Computed values

| crystal | symmetry | case | functional | remark | result | experimental value |
|---|---|---|---|---|---|---|
| monoclinic Ce3HfO8 | C2/m, monoclinic | - | GGA-PBEsol | without LO-TO splitting | maximum zone-center phonon frequency (no LO-TO splitting) 581 cm-1 | - |
| rhombohedral Al2B3N5 | R3m, rhombohedral | - | r²SCAN | - | volume 8 A^3/atom | - |
| orthorhombic Ir5Rh | Pmm2, orthorhombic | - | GGA-PBE | - | volume 14 A^3/atom | - |
| orthorhombic Mg3ZnO4 | Cmmm, orthorhombic | - | HSE03 | - | calculated bandgap 5.0 eV | - |
| rhombohedral FeCoSi4 | R-3m, rhombohedral | +2.4% biaxial strain in the (0001) plane | GGA-PBEsol | - | volume 13 A^3/atom | - |
| monoclinic WMoS2Se2 | Cm, monoclinic | +3.6% shear strain between [010] and [001] | PBE+D3(BJ) | - | static dielectric constant 14 | - |
| 6H-silicon carbide | P6_3mc, hexagonal | -1% biaxial strain in the (0001) plane | HSE06@PBE | - | calculated bandgap 2.9 eV | unstrained SiC (6H, P63mc): band gap 3.0 eV (298 K) |
| monoclinic Fe2CoNi | Cm, monoclinic | at 5 GPa | LDA | - | electronic density of states near the Fermi level (within about 0.2 eV) 1.031 states/eV per atom; average v_F 2.387 10⁵ m/s; spin polarization near E_F -46.74 %; largest local spin magnetic moment μ_spin 2.491 μB | - |
| monoclinic W3Mo | P2/m, monoclinic | - | r²SCAN | doubtful: it includes the strain energy of another functional's geometry | formation energy 0.0 eV per atom | - |
| cubic TiW | Pm-3m, cubic | +2.4% uniaxial strain along [111], other dimensions held | GGA-PBE | - | lowest q = 0 optical phonon frequency ν_opt (minus sign if imaginary) 225.6 cm-1 | - |
| ZnSbAsO | P4/nmm | at 3 GPa | r²SCAN | - | relative volume change -3.396 % | - |
| cubic RbGaO2 | Fd-3m, cubic | +1% biaxial strain in the (001) plane | GGA-PBEsol | - | effective mass of electrons 0.31 m₀ | - |
| monoclinic SrMnNiF7 | C2, monoclinic | - | PBE+U | - | a 10.58 angstrom; b lattice parameter 9.605 angstrom; length of lattice vector c 5.667 angstrom; ∠(a, c) of the conventional cell 115.9 degrees | - |
| Ag2In2Sb | Cm | - | GGA-PBEsol | - | volume 22 A^3/atom | - |
| α-quartz silica | - | - | GGA-PBEsol | - | volume 13 A^3/atom | volume 12.56 Å³/atom (298 K, diffraction) |
| NbZr3N4 | Cmmm | +4.5% shear strain between [001] and [100] | GGA-PBE | - | nearest-neighbor distance averaged over all atoms 2.222 angstrom; minimum distance from Zr to its nearest neighbors 2.225 angstrom; longest Zr bond length in the first coordination shell 2.333 angstrom | - |
| NbRe | Cmmm | - | GGA-PBE | - | mass density 14.26 g/cm^3; nearest-neighbor distance averaged over all atoms 2.759 angstrom; a 3.185 angstrom; b lattice parameter 4.528 angstrom; length of lattice vector c 4.507 angstrom; average nearest-neighbor distance at the 8-coordinate Re site 2.764 angstrom | Nb0.5Re0.5 (alloy, σ, P42/mnm): density 14.4 g/cm³ |
| hexagonal WMoS4 | P-6m2, hexagonal | +3.6% uniaxial strain along [0001] | optB88-vdW | - | volume 19 A^3/atom | - |
| wurtzite SiGe | - | - | LDA (VWN) | doubtful: it includes the strain energy of another functional's geometry | energy difference ΔE with respect to the Imm2 phase 10.62 meV per atom | - |
| Mn2SSe | C222 | - | GGA-PBE | doubtful | formation energy -0.6 eV per atom | - |
| dhcp copper | - | +1% uniaxial strain along [11-20] | GGA-PBEsol | - | N(E_F) 0.298 states/eV per atom; average v_F 10.02 10⁵ m/s; strain-induced change in total energy 0.394 meV per atom; tension-positive uniaxial stress 1.418 GPa | - |
| VHf7Si8 | Pmmm | - | GGA-PBEsol | - | volume 16 A^3/atom | - |
| Cu2AgF3 | P-3m1 | - | GGA-PBEsol | - | a 2.924 angstrom; length of lattice vector c 9.643 angstrom; mass density 6.791 g/cm^3; nearest-neighbor distance averaged over all atoms 2.221 angstrom | - |
| ZrTiTe4 | - | sheet, +2.4% biaxial strain in its plane | GGA-PBEsol | doubtful; without LO-TO splitting | maximum zone-center phonon frequency (no LO-TO splitting) 244 cm-1 | - |
| rhombohedral SnSi7C8 | R3m, rhombohedral | -0.5% biaxial strain in the (0001) plane | PET-OMat-S+D3(BJ) (machine-learned potential) | - | volume 11 A^3/atom | - |
| Hf2Ti2CN3 | R-3m | +3% uniaxial strain along [0001] | GGA-PBE | - | mean lateral strain ε_lat -0.690 % | - |
| monoclinic BiAlS3 | P2_1/m, monoclinic | - | GGA-PBEsol | - | average nearest-neighbor distance at the 6-coordinate Al site 2.435 angstrom | - |
| CdZnCl4 | - | 2D sheet, +1% biaxial strain in its plane | GGA-PBE | - | nearest-neighbor distance averaged over all atoms 2.529 angstrom; thickness d from the bottommost to the topmost atom 2.947 angstrom; minimum distance from Cd to its nearest neighbors 2.652 angstrom; longest Cd bond length in the first coordination shell 2.717 angstrom | - |
| monoclinic Sc4YB2N7 | Cm, monoclinic | - | revTPSS | doubtful: it includes the strain energy of another functional's geometry | formation energy -1.2 eV per atom | - |
| trigonal TiSiC2 | P3m1, trigonal | -2% uniaxial strain along [0001] | GGA-PBE | - | mean lateral strain ε_lat 0.504 % | - |
| WMoIrO9 | P4mm | at 3 GPa | GGA-PBEsol | - | a 3.756 angstrom; length of lattice vector c 11.26 angstrom; mass density 6.438 g/cm^3; nearest-neighbor distance averaged over all atoms 1.874 angstrom; minimum distance from O to its nearest neighbors 1.865 angstrom; longest O bond length in the first coordination shell 1.895 angstrom | - |
| LaNiZn2 | Cmmm | - | GGA-PBEsol | - | electronic density of states near the Fermi level (within about 0.2 eV) 0.657 states/eV per atom | - |